With hybrid DFT (HSE06), we obtain for CsCuPSe3 in P21/c a calculated energy band gap of 2.43 eV.
With HSE06 with spin-orbit coupling where it matters, at 300 K, we obtain for GeRuS in Pmn21 a conduction-band DOS effective mass from HSE06 of 0.86 m_0.
With r2SCAN, Reuss's bound at 300 K, we obtain for sodium azide (NaN3) in Pa-3 a bulk modulus (Reuss bound) at 300 K calculated with r²SCAN of 22.4 GPa. As measured, NaN3 (C2/m) has a bulk modulus of 17.56 GPa (equation of state).
Calculations on GeI2Br2 in F-43m with r2SCAN+rVV10 yield a bulk modulus of 5 GPa.
With r2SCAN+rVV10, we obtain for the (010) surface of CsNaY3(O2)F9 in Ama2 an E_surf of 0.76 J m⁻².
Calculations on Sm5YN4 in P2/c with DFT (r2SCAN) yield a theoretical density of 7.46 g/cm^3, an energy relative to competing phases of 58 meV atom⁻¹ and an electronic density of states at the Fermi level N(EF) of 0.29 per eV per atom.
Calculations on KRh2As2 in I4/mmm (spin-orbit: if heavy) with DFT (r2SCAN) yield a ρph(300 K) along the best-conducting direction (r2SCAN, SOC-corrected where applicable) of 16.91 μΩ-cm, a r2SCAN electrical resistivity anisotropy ratio (max/min, including any SOC correction) of 8.38, a Ziman resistivity ρe-ph at T = 77 K (r²SCAN plus SOC correction, if any) of 3.88 μΩ-cm, a phonon-limited TCR at 300 K (r2SCAN, including any SOC correction) of 0.360 % per K, a Drude scattering time τ at 300 K of 17.7 fs and an intraband plasma energy at the r2SCAN level of 3.40 eV.
With DFT (r2SCAN), we obtain for Sc6C2O2N in C2/m (spin-orbit: if heavy) a ρph(300 K) along the best-conducting direction (r2SCAN, SOC-corrected where applicable) of 19.34 μΩ-cm, a r2SCAN electrical resistivity anisotropy ratio (max/min, including any SOC correction) of 1.26, a Ziman resistivity ρe-ph at T = 77 K (r²SCAN plus SOC correction, if any) of 0.77 μΩ-cm, a phonon-limited TCR at 300 K (r2SCAN, including any SOC correction) of 0.504 % per K, a Drude relaxation time at 300 K (r2SCAN, with any spin-orbit correction) of 26.0 fs and an ωp (r2SCAN + SOC correction, if any) of 2.90 eV.